MgSc3O [Pm-3m, cubic] / optB88-vdW / density of electronic states g(E) within roughly 0.2 eV on either side of the Fermi level 0.551 states/eV per atom / G_VRH 59.53 GPa / polycrystalline Young's modulus (Hill) 145.4 GPa / elastic tensor component C11 149.6 GPa / elastic tensor component C12 55.57 GPa / elastic tensor component C44 69.70 GPa
AlB2-type VB2 [P6/mmm, hexagonal] / TM / volume 7.7 Å³ per atom [measured: volume = 7.82 Å³/atom (diffraction)]
KLiO [Cmce, orthorhombic] / PBEsol+D3(BJ) / average ε_∞ 3.095 / mean long-wavelength refractive index 1.759
CuAu-type CuInSe2 / PET-OMAD-S+D3(BJ) (machine-learned potential) / volume 23.3 Å³ per atom [measured: CuInSe2 (I-42d): volume = 24.30 Å³/atom (293 K, diffraction)]
HgGaI [P3m1, trigonal] / r2SCAN+rVV10 / bulk modulus B 19 GPa
RbMgCl3 [Pm-3m, cubic], (110) in-plane biaxial strain of -0.5% / r2SCAN+D4 / calculated energy gap 5.25 eV
Ti2Rh4SiGe [Cmmm] / HISS / volume 13.5 Å³ per atom
BiTeBr [P2_1/m, monoclinic] / HSE06+D3 (remark: without LO-TO splitting) / highest Γ-point phonon frequency 159 cm-1 [measured: BiTeBr (ambient-pressure layered phase, BiTeI type, P3m1): highest zone-centre phonon = 152 cm⁻¹ (single crystal, 300 K, Raman spectroscopy)]
TiW2Mo2C5 [P3m1, trigonal] / r2SCAN / density of electronic states g(E) within roughly 0.2 eV on either side of the Fermi level 0.318 states/eV per atom / spin polarisation near the Fermi level 25.01 % / highest spin magnetic moment among all atomic sites 0.389 μ_B
Ag4TiTe4 [I-42m], -3% biaxial strain in the (110) plane / HSE06 / volume 28.9 Å³ per atom
Mg3AlGaSe6 [R3m, rhombohedral], uniaxially strained by -1.5% along [1-100] / r2SCAN+D3(BJ) / E_strain 0.891 meV per atom / uniaxial stress (tension positive) -0.800 GPa
SeO2 [P4_2/mbc, tetragonal] / rVV10 / volume 15.2 Å³ per atom [measured: volume = 14.65 Å³/atom (173 K, diffraction)]
MgCdSSe [Pmm2, orthorhombic], (010) in-plane biaxial strain of +1.6% / r2SCAN (remark: without LO-TO splitting) / highest Γ-point phonon frequency 316 cm-1
Ge3Sn3Se2Te4 [C2/m, monoclinic] / r2SCAN / ρ 6.026 g cm⁻³ / average distance from each atom to its closest neighbor 2.873 Å / lattice constant a 18.95 Å / lattice constant b 4.262 Å / lattice constant c 8.762 Å / interaxial angle β in the conventional cell 104.6 degrees
CoAlGe [P4/nmm, tetragonal], (110) in-plane biaxial strain of -1% / HSE06 / volume 14.0 Å³ per atom
Rb2CdO2 [I4/mmm, tetragonal] / r2SCAN / electron band mass 0.68 m₀